Simulation summary

Li<sub>4</sub>CoSiO<sub>6</sub> (C2, No. 5) by r²SCAN+U => net magnetization 0.08 μB per atom
FePt<sub>5</sub>Ga<sub>2</sub> (Cmmm, No. 65) by DFT (r2SCAN) => calculated band-gap energy (incl. SOC) 0.00 eV
Sc<sub>4</sub>GeBiTe<sub>2</sub> (P2/m, No. 10) by r²SCAN+rVV10 => bulk modulus B 70 GPa
K<sub>3</sub>VO<sub>3</sub>Se (P2<sub>1</sub>/m, No. 11) by DFT (r2SCAN) => nearest-neighbour bond length d(V–O) 1.68 Å, nearest-neighbour bond length d(V–Se) 2.38 Å, nearest-neighbour bond length d(K–O) 2.67 Å
BaCu<sub>3</sub>Si<sub>2</sub> (C2/m, No. 12) by DFT (r2SCAN) => nearest-neighbour bond length d(Cu–Si) 2.29 Å, nearest-neighbour bond length d(Ba–Si) 3.29 Å
Sr<sub>2</sub>MgGa<sub>3</sub>Al<sub>4</sub> (P-4m2, No. 115) by DFT (r2SCAN) => EFG V<sub>zz</sub> (Sr) -2.35 ×10²¹ V/m², η of the EFG at Sr 0.99, abs(C<sub>Q</sub>) for Sr 17.3 MHz, highest NQR transition frequency for Sr 2.64 MHz, EFG V<sub>zz</sub> (Mg) -1.69 ×10²¹ V/m², η of the EFG at Mg 0.00
Sr2Au6Ga3 (R-3c) by DFT (r2SCAN) => Au 5d orbital occupancy per atom 9.7, band center ε_5d − E<sub>F</sub> of occupied Au states -4.86 eV, Ga 4s orbital occupancy per atom 1.3, band center ε_4s − E<sub>F</sub> of occupied Ga states -6.95 eV, Ga 4p orbital occupancy per atom 2.6, band center ε_4p − E<sub>F</sub> of occupied Ga states -3.67 eV
Co<sub>2</sub>RhIr<sub>9</sub> (P4/mmm, No. 123) by DFT (r2SCAN) => cell volume per atom 13.7 Å³/atom
CsRb<sub>2</sub>K<sub>2</sub>ReO<sub>6</sub> (C2/m, No. 12) by DFT (r2SCAN) => formation enthalpy -1.79 eV per atom
Ni<sub>12</sub>Al<sub>4</sub>C (P4/mmm, No. 123) by DFT (r2SCAN) => EFG V<sub>zz</sub> (C) 0.44 ×10²¹ V/m², η of the EFG at C 0.00
SrGeO<sub>3</sub> (C2/c, No. 15) by DFT (r2SCAN) => hydrostatic pressure coefficient of the energy gap 42.4 meV/GPa, calculated dE_g/d ln V -3.50 eV, calculated volume deformation potential of the minimum direct band gap -3.44 eV, inverse volume compressibility 82.5 GPa; vs observed: SrGeO3 (Pm-3m): bulk modulus 194 GPa (powder X-ray diffraction in a diamond anvil cell)
SrBi<sub>2</sub>Se<sub>4</sub> (R-3m, No. 166) by r²SCAN+rVV10 => EFG V<sub>zz</sub> (Sr) -1.57 ×10²¹ V/m², η of the EFG at Sr 0.00, abs(C<sub>Q</sub>) for Sr 11.6 MHz, highest NQR transition frequency for Sr 1.93 MHz, EFG V<sub>zz</sub> (Bi) 3.61 ×10²¹ V/m², η of the EFG at Bi 0.00